DFT results

Compound	Symmetry	System	Method	Remark	Result	expt.
AcGaF6	R-3m, no. 166	-	r²SCAN	-	lowest optical phonon at the zone centre (negative if imaginary) -58.28 cm⁻¹	-
MnCo3Ga4	P4/mmm, no. 123	-	SCAN+rVV10	-	formation energy -0.2 eV per atom	-
layered hexagonal MgMoN2	-	+1.5% biaxial strain in the (10-10) plane	r2SCAN+D3(BJ)	-	volume 10 Å³ per atom	unstrained MgMoN2 (P63/mmc): volume 9.68 Å³/atom (298 K, diffraction)
Sc4Bi3Te	Cmmm, no. 65	-	HSE	-	theoretical band gap 0.0 eV	-
NbPt2	Immm, no. 71	+3% uniaxial strain along [010]	r²SCAN	-	density of states within about 0.2 eV of the Fermi level 0.518 states/eV per atom; mean Fermi velocity 6.577 10⁵ m/s; energy relative to the unstrained cell 9.414 meV/atom; uniaxial stress, positive in tension 6.522 GPa	-
B2PAs	P-4m2, no. 115	at 4 GPa	GFN1-xTB (tight binding)	-	volume 12 Å³ per atom	-
Sc2Se3 (scandium(III) selenide)	R-3c, no. 167	-	optB86b-vdW	-	formation energy -1.7 eV per atom	-
rock-salt HgS	Fm-3m	-	LAK	-	volume 23 Å³ per atom	HgS (F-43m): volume 25.05 Å³/atom (diffraction)
GeSe	Cmcm	-	r2SCAN+rVV10	without LO-TO splitting	highest zone-center phonon 323 cm⁻¹	GeSe (gamma, hexagonal layered, P63mc): highest zone-centre phonon 269 cm⁻¹ (Raman spectroscopy)
Ag2CO3 (silver carbonate)	P21/m, no. 11	-1.5% biaxial strain in the (010) plane	HSE	doubtful: it relaxed to a cell whose proportions differ from the given one's by over 8%; without LO-TO splitting	highest zone-center phonon 1562 cm⁻¹	-
Mg2LaAg	F-43m, no. 216	-	DFT-LDA	-	elastic constant C44 27.34 GPa; Poisson's ratio (Hill average) 0.327; longitudinal speed of sound in a polycrystal 3.991 km/s; transverse speed of sound in a polycrystal 2.025 km/s; elastic Debye temperature 238.6 K	-
SrPbSeO6	P312, no. 149	-	r²SCAN	without LO-TO splitting	highest zone-center phonon 669 cm⁻¹	-
TlGaSSe	P63mc, no. 186	+2.4% biaxial strain in the (0001) plane	r2SCAN+D3(BJ)	-	lowest optical phonon at the zone centre (negative if imaginary) 17.68 cm⁻¹	-
Ti3RuAl3Sn2	P-62m, no. 189	-	MACE-MPA-0 (machine-learned potential)	-	bulk modulus 102 GPa	-
BaAl2	Fd-3m, no. 227	-	r²SCAN	-	theoretical band gap 0.0 eV	-
TiRhCu2	P4/mmm, no. 123	-	r²SCAN	-	formation energy -0.3 eV per atom	-
CsO3	P21	-	r²SCAN	-	volume 20 Å³ per atom	-
ordered ScGa0.5Al0.5	Pmma, no. 51	-	r²SCAN	-	theoretical band gap 0.0 eV	-
Ba4SrTe5	R-3m	-	HSE	-	lowest optical phonon at the zone centre (negative if imaginary) 34.86 cm⁻¹	-
ScPS2Se2	C2	-	r²SCAN	-	hole mass (harmonic mean over directions) 1.216 m_e	-
Ti3Pd5	P4/mmm, no. 123	-1.6% biaxial strain in the (110) plane	HSE	-	theoretical band gap 0.0 eV	-
YRhZn	Cmcm, no. 63	-	BEEF-vdW	-	density of states within about 0.2 eV of the Fermi level 0.535 states/eV per atom	-
ZrFe3Co2	Imm2, no. 44	-	r²SCAN	-	mean distance from Fe to its 6 nearest neighbours 2.542 Å	-
Hf2Nb3N4	P-3m1, no. 164	-	GGA-PBEsol	without LO-TO splitting	highest zone-center phonon 560 cm⁻¹	-